Simulation summary

Ta2Mo2CN3 in P3m1 was studied in LDA, where its density of states within about 0.4 eV of the Fermi level equals 0.383 states/eV per atom.
Within PBEsol, the ordered MoGe0.5Si1.5(0 1 0) surface in Amm2 (9.1 Å thick layer) is found to have a surface energy of 2.3 J/m2.
Within r2SCAN, ZrNbF6 in Fm-3m (remark: doubtful) is found to have a density of states within about 0.4 eV of the Fermi level of 0.845 states/eV per atom.
the Ga2SbBi(1 1 0) surface in I-42d (6.7 Å thick layer) was studied in HSE06, where its ionization energy equals 4.6 eV.
the gallium(0001) surface in R-3m (18.4 Å thick layer) was studied in rev-vdW-DF2, where its calculated band gap equals 0.0 eV. In the lab, bulk Ga (Cmce) shows a band gap of 0 eV (a metal, no gap).
Within PBEsol, the (001) surface of MnAs in Pnma (8.9 Å film) is found to have a spin polarisation near the Fermi level of -29.29 % and a largest spin moment on one atom of 2.723 μB.
Within PBE, IrAl5Cu in P-6m2 is found to have a density of states within about 0.4 eV of the Fermi level of 0.405 states/eV per atom.
ordered ZnS0.5Se0.5 in P3m1 was studied in LDA, where its calculated band gap equals 1.2 eV.
the chalcopyrite magnesium silicon nitride(1 1 0) surface (9.8 Å thick layer) was studied in HSE06@PBE, where its ionization energy equals 6.2 eV.
Within r2SCAN, Ga2ScInO6 in R3 is found to have a bulk modulus of 206 GPa.
Ti substituting for Hf (site 2 of 2) in Hf3Zr5N8 in P-6m2 (16.7% Ti) was studied in LDA, where its lattice constant a equals 3.118 Å, its lattice constant c equals 21.50 Å, its mean distance from the doped site to its 6 nearest neighbours equals 2.182 Å and its change in volume per atom equals -1.035 %.
the Sc4O3Se2S(1 0 0) surface in C2 (4.4 Å thick layer) was studied in LDA, where its electron affinity equals 4.0 eV.
An antimony substitutional on silicon (Sb_{Si}) in zinc-blende silicon carbide (site fraction 1/27) was studied in PET-OMat-S (machine-learned potential), where its substitution energy equals 3.3 eV.
A molybdenum substitutional on tin (Mo_{Sn}) in HfSnS4 in I-4 (site fraction 1/5) was studied in PBE, where its net spin moment of the cell equals 2 μB and its largest spin moment on one atom equals 1.305 μB.
Within PBE, the ordered Sn0.4Ge0.6(1 0 0) surface in C2/m (d_slab = 18.7 Å, hydrogen termination) (remark: doubtful) is found to have a density of states within about 0.2 eV of the Fermi level of 0.029 states/eV per atom.
The (11-20) surface of GaAl3N4 in P3m1 (7.8 Å film) was studied in PBE+D4, where its ionization energy equals 5.7 eV.
Within PET-OMAD-S (machine-learned potential), a neutral Cu vacancy (site 1 of 4) in IrCu7 in P4/mmm (32-atom cell, Cu-rich) is found to have a formation energy of 1.4 eV.
Within HSE06@PBE, a neutral O vacancy in spinel ZnGa2O4 in Fd-3m (28-atom cell) is found to have a calculated widest gap near the Fermi level of 2.068 eV and a calculated gap between filled and empty levels of 2.068 eV.
Na2HgSn in F-43m was studied in PBE, where its density of states within about 0.2 eV of the Fermi level equals 0.158 states/eV per atom and its mean Fermi velocity equals 8.042 10⁵ m/s.
A neutral nitrogen vacancy (V_{N}) (site 6 of 6) in Y2Ga2AlInN6 in P1 (36-atom supercell, elemental reference states) was studied in PET-OMat-S (machine-learned potential), where its formation energy equals 2.1 eV.
Within HSE06@PBE, SnPtS2Se2 in P2/m is found to have a calculated band gap of 1.3 eV.
Within r2SCAN, B substituting for Be in BeTeO4 in I-4 (1 in 5) is found to have a lattice constant a of 4.874 Å, a lattice constant c of 7.278 Å, a mean distance from the doped site to its 4 nearest neighbours of 1.477 Å and a change in volume per atom of -2.658 %.
ZrMoS4 in P3m1 was studied in PBE+D3(BJ), where its lattice constant a equals 6.672 Å and its lattice constant c equals 12.03 Å.
Within PBEsol, the Nb3MoCo2(1 1 0) surface in Fmm2 (8.5 Å thick layer) is found to have a mean distance to the nearest neighbour of 2.474 Å, a distance between the film's outermost nuclei of 7.235 Å and a shortest distance between two atoms of 2.383 Å.